formula; symmetry; functional; formation energy from the elements [eV per atom]; experiment
Ba2CaF6; P-3m1; r2SCAN; -4.16; -
cotunnite-type SrH2; -; optB86b-vdW; -0.65; formation enthalpy = -180 kJ/mol (orthorhombic)
BaHg2In6; P4/mmm; r2SCAN+rVV10; -0.23; -
KMg3Pt2; P6/mmm; r2SCAN+rVV10; -0.44; -
CaZr2CF4; P-3m1; r2SCAN+rVV10; -3.07; -
Rb2LiCl3; P4/nmm; r2SCAN+rVV10; -2.16; -
Yb4Sb2S; I-42d; r2SCAN; -1.44; -
C2Cl6; R-3; optB86b-vdW; -0.31; -
ordered KScSe1.5S0.5; P2_1/m; r2SCAN+rVV10; -1.93; -
MgGa2As2S4; P-3m1; optB86b-vdW; -0.73; -
VO(OH)2; Pmc2_1; r2SCAN+rVV10; -1.87; -
LiCo2AlO4; Pc; r2SCAN+U; -2.12; -
NaOCN; R3m; optB86b-vdW; -1.02; formation enthalpy = -405 kJ/mol (298.15 K, critically evaluated thermochemical data)
CsKMg2F6; P4/mmm; r2SCAN; -3.51; -
monoclinic KClO3; -; vdW-DF3-opt2; -0.87; formation enthalpy = -397.7 kJ/mol (298.15 K, National Bureau of Standards evaluation of thermochemical measurements)
LaTmO3; Pnma; r2SCAN; -3.85; -
YTh2C; P-3m1; r2SCAN; -0.17; -
In4Te3; Pnnm; r2SCAN+rVV10; -0.38; formation enthalpy = -235.5 kJ/mol (powder, 298.15 K, bomb calorimetry of the reaction with Te to InTe)
AgI3; Immm; r2SCAN+rVV10; -0.11; -
RuAsTe; P2_1/c; r2SCAN+rVV10; -0.49; -
Hf2N2S; P6_3/mmc; r2SCAN; -2.00; -
Li5Sb; P6/mmm; r2SCAN; -0.47; -
La4YAcIn2; I4/mmm; PBEsol; -0.29; -
SbSiTe3; R-3; optB86b-vdW; -0.10; -